Pb3S2Te3Zn2 (space group #8), (010) slab, d_slab = 8.2 Å by BEEF-vdW -> ionization energy 5.05 eV
Cu2HfS3 (space group #11), (100) slab, d_slab = 12.1 Å by HSE06 -> ionization energy 5.52 eV
AlIn4PSb4 (space group #160), point defect P_In⁰ (site 2 of 4), 30-atom supercell by PBEsol (remark: doubtful: the average over energy may be far from the value at the Fermi level itself, and can even change the other way) -> mean density of states in a window of roughly ±0.4 eV centred on EF 0.111 states/eV per atom
Fe8Ir (space group I4/mmm), (100) surface, 8.5 Å film by PBEsol -> surface energy γ 2.93 J m⁻²
AgAs2AuBa2 (space group #187), (11-20) slab, d_slab = 6.8 Å by r2SCAN (remark: doubtful: the gap is so narrow that the bands may be crossed or inverted) -> computed minimum direct band gap 0.141 eV
Mg5Se4Te (space group #119), (100) slab, d_slab = 4.3 Å by r2SCAN -> CBM depth below vacuum 2.96 eV
MoO12Sc6 (space group #148), point defect Sn_Sc, on 1 of 18 sublattice sites by PBEsol -> total spin moment per cell 1 Bohr magnetons, maximum local spin moment 0.399 Bohr magnetons
CaO6SrTi2 (space group #121) by mBEEF -> E_form -3.43 eV atom⁻¹
AlAs4Ga7P4 (space group #160), point defect Cd_Ga (site 2 of 7), 14.3% Cd-doped by PBEsol (remark: doubtful: the k-mesh, or the interpolation on it, may be too coarse) -> total spin moment per cell 0.130 Bohr magnetons, maximum local spin moment 0.061 Bohr magnetons
Cu2F12SiSn (space group #2) by PBEsol (remark: doubtful) -> maximum local spin moment 0.749 Bohr magnetons, excess enthalpy over a mechanical mixture of P-1 CuSiF6 and P-1 CuSnF6 12.04 meV/atom
monazite-type strontium selenate, (001) slab, d_slab = 6.9 Å by HSE12s -> computed minimum direct band gap 6.340 eV
CdSnZnO3 (space group P21/m), (010) surface, 6.6 Å film by PBEsol -> CBM depth below vacuum 4.21 eV
HfNNb2 (space group #129) by PBEsol (remark: without LO-TO splitting) -> maximum zone-center phonon frequency (no LO-TO splitting) 556 cm⁻¹
Li2PbS2Se2Sn (space group #5), point defect H_i⁰, supercell size: 32 atoms, reference: pure elements by BEEF-vdW (remark: doubtful: it includes the strain energy of another functional's geometry) -> formation enthalpy 1.52 eV
LaNbO4 (space group P2/c), (010) surface, 17.0 Å film by HSEsol+SOC -> computed E_gap 4.96 eV; vs measured: LaNbO4 (C2/c): optical gap 4.35 eV (from a fit that allows for excitons, at an unstated temperature, by diffuse reflectance, on a powder)
Mg4ScZn5 (space group #123), (110) slab, d_slab = 4.6 Å by r2SCAN (remark: doubtful: the cells may differ in a second way, such as a distortion that only some of them made, so their differences needn't come from the stated change) -> film thickness measured between the outermost atomic centers 3.309 Å
thorium nitride fluoride (space group #166), (10-10) slab, d_slab = 3.4 Å by HSE06 -> surface energy γ 1.23 J m⁻²
1T-NbTe2 (space group P-3m1) by r2SCAN+D3(BJ) -> mean density of states in a window of roughly ±0.4 eV centred on EF 0.577 states/eV per atom
CoFe2Mn (space group #25), (110) slab, d_slab = 5.7 Å by HSE06 -> mean density of states in a window of roughly ±0.2 eV centred on EF 0.272 states/eV per atom, maximum local spin moment 4.126 Bohr magnetons
Na2LiCoH6 (space group P-3m1), (11-20) surface, 10.0 Å film by rev-vdW-DF2 -> ionization energy 4.34 eV
GeSi8Sn (space group #1), point defect Ge_Si⁰ (site 6 of 8), 30-atom supercell by HSEsol -> computed maximum gap around the Fermi energy 0.793 eV, computed HOMO-LUMO gap 0.793 eV
Ti3Fe2Al (space group P4/mmm), (101) surface, 11.1 Å film by PET-OMat-S (machine-learned potential) -> surface energy γ 2.17 J m⁻²
B4Ni (space group #166) by HSE06 -> mean density of states in a window of roughly ±0.2 eV centred on EF 0.113 states/eV per atom
Ag9Cu (space group #47), (110) slab, d_slab = 6.9 Å by HSE12s (remark: doubtful: it includes the strain energy of another functional's geometry) -> surface energy γ 0.74 J m⁻²